Simulation summary

DFT (r2SCAN) run on Nb2TiVO8 [Imm2] finished: lattice constant a = 6.658 Å, lattice parameter b = 6.660 Å, c-axis lattice parameter = 6.034 Å, D_calc = 5.123 g/cm3, mean distance to the closest neighbouring atom = 1.958 Å, separation of the closest pair of atoms = 1.927 Å
DFT (r2SCAN) run on Cu2ZnSnS4 (CZTS) [I-42m], point defect Zr_Cu, 1 out of 10 finished: lattice constant a = 5.458 Å, c-axis lattice parameter = 11.03 Å, mean distance between the dopant and its 4 nearest neighbours = 2.446 Å, volume change per atom = 3.712 %
DFT (r2SCAN) run on Zn2TiO4 [P4322], Ga substituting for Ti, 1 in 4 finished: lattice constant a = 5.944 Å, c-axis lattice parameter = 8.486 Å, mean distance between the dopant and its 6 nearest neighbours = 1.987 Å, volume change per atom = -0.587 %
DFT-PBEsol run on Mg3La4Sc, (110) film, about 11 Å thick finished: lattice constant a = 5.477 Å, lattice parameter b = 15.87 Å, mean distance to the closest neighbouring atom = 3.261 Å, vertical height h between the lowest and highest atoms = 8.482 Å
DFT (r2SCAN) run on Zn3Ga2Si3N8 [Cmm2], point defect In_Zn (4-fold site), 1 out of 6 finished: lattice constant a = 6.245 Å, lattice parameter b = 6.217 Å, c-axis lattice parameter = 9.023 Å, mean distance between the dopant and its 4 nearest neighbours = 2.126 Å, volume change per atom = 2.134 %
hybrid DFT (HSE06) run on Ba2GeP2 [P2_1/c] finished: lattice constant a = 8.606 Å, lattice parameter b = 9.567 Å, c-axis lattice parameter = 7.529 Å; vs measured: a = 8.553, b = 9.515, c = 7.481 Å (on the paper's own axes)
DFT-PBEsol run on chalcopyrite silver indium sulfide finished: lattice constant a = 5.801 Å, c-axis lattice parameter = 11.34 Å; vs measured: a = 5.828, c = 11.19 Å (chalcopyrite, 298 K, low-temperature form)
hybrid DFT (HSE06) run on Ga2Al3P5 [I-4m2] finished: lattice constant a = 3.872 Å, c-axis lattice parameter = 27.33 Å
DFT (r2SCAN) run on scheelite-type BaWO4 [I41/a], Rb substituting for Ba, 1 in 4 finished: lattice constant a = 5.694 Å, c-axis lattice parameter = 12.66 Å, mean distance between the dopant and its 8 nearest neighbours = 2.864 Å, volume change per atom = 1.585 %
DFT-PBEsol run on CsBeF3 [P2_12_12_1] finished: lattice constant a = 4.777 Å, lattice parameter b = 5.987 Å, c-axis lattice parameter = 12.93 Å, D_calc = 3.572 g/cm3, mean distance to the closest neighbouring atom = 1.816 Å, separation of the closest pair of atoms = 1.520 Å
DFT-PBEsol run on CrAl5 [C2/c] finished: lattice constant a = 8.370 Å, lattice parameter b = 4.832 Å, c-axis lattice parameter = 9.016 Å
DFT (r2SCAN) run on SrMg3SnN4 [Cm] finished: lattice constant a = 12.08 Å, lattice parameter b = 3.454 Å, c-axis lattice parameter = 8.525 Å, D_calc = 4.383 g/cm3, mean distance to the closest neighbouring atom = 2.122 Å, lattice angle β of the conventional cell = 134.4 °
DFT (r2SCAN) run on Ca2MgPt2 [Immm] finished: lattice constant a = 4.290 Å, lattice parameter b = 5.842 Å, c-axis lattice parameter = 8.768 Å, D_calc = 7.475 g/cm3, mean distance to the closest neighbouring atom = 2.818 Å, separation of the closest pair of atoms = 2.656 Å
DFT (r2SCAN) run on Zr2Rh3Si [R-3m], point defect As_Si, 1 out of 4 finished: lattice constant a = 5.321 Å, c-axis lattice parameter = 11.73 Å, mean distance between the dopant and its 6 nearest neighbours = 2.542 Å, volume change per atom = 0.661 %
DFT (r2SCAN) run on D019 Fe3Sn, point defect Si_Sn, 16.7% Si doping finished: lattice constant a = 5.416 Å, c-axis lattice parameter = 4.324 Å, mean distance between the dopant and its 12 nearest neighbours = 2.627 Å, volume change per atom = -2.923 %
DFT (r2SCAN) run on Y4CTe2 [C2/m] finished: lattice constant a = 12.21 Å, lattice parameter b = 3.914 Å, c-axis lattice parameter = 8.224 Å, D_calc = 5.883 g/cm3, mean distance to the closest neighbouring atom = 2.661 Å, lattice angle β of the conventional cell = 116.6 °
DFT (r2SCAN) run on Ta3Ru2Al [P4/mmm] finished: lattice constant a = 2.987 Å, c-axis lattice parameter = 10.92 Å, D_calc = 13.16 g/cm3, mean distance to the closest neighbouring atom = 2.746 Å, separation of the closest pair of atoms = 2.642 Å
DFT (r2SCAN) run on Sc5RuPd4 [P4/mmm] finished: lattice constant a = 3.261 Å, c-axis lattice parameter = 16.47 Å
DFT (r2SCAN) run on ZrAuCu [P-6m2], point defect Li_Cu, 1 out of 12 finished: lattice constant a = 4.473 Å, c-axis lattice parameter = 2.941 Å, mean distance between the dopant and its 11 nearest neighbours = 2.885 Å, volume change per atom = 0.258 %
DFT (r2SCAN) run on Y2CoZn [Fm-3m] finished: lattice constant a = 6.875 Å
DFT (r2SCAN) run on Pt9CuSn2 [P4/mmm], point defect Ag_Pt (site 4 of 4), 1 out of 18 finished: lattice constant a = 3.980 Å, c-axis lattice parameter = 11.94 Å, mean distance between the dopant and its 12 nearest neighbours = 2.816 Å, volume change per atom = 0.551 %
DFT-PBEsol run on CsIO3 (cesium iodate) [R3m], point defect Si_I, doped with 14.3% silicon and biaxially strained by -1.6% in the (0001) plane finished: lattice constant a = 6.409 Å, c-axis lattice parameter = 8.097 Å, mean distance between the dopant and its 3 nearest neighbours = 1.585 Å, volume change per atom = 0.414 %
DFT (r2SCAN) run on MgTl2SnTe4 [I-42m] finished: lattice constant a = 8.659 Å, c-axis lattice parameter = 7.207 Å
DFT (r2SCAN) run on NbW2Mo [Fm-3m], point defect Ta_Nb, 6.25% Ta doping finished: lattice constant a = 6.386 Å, mean distance between the dopant and its 8 nearest neighbours = 2.769 Å, volume change per atom = 0.136 %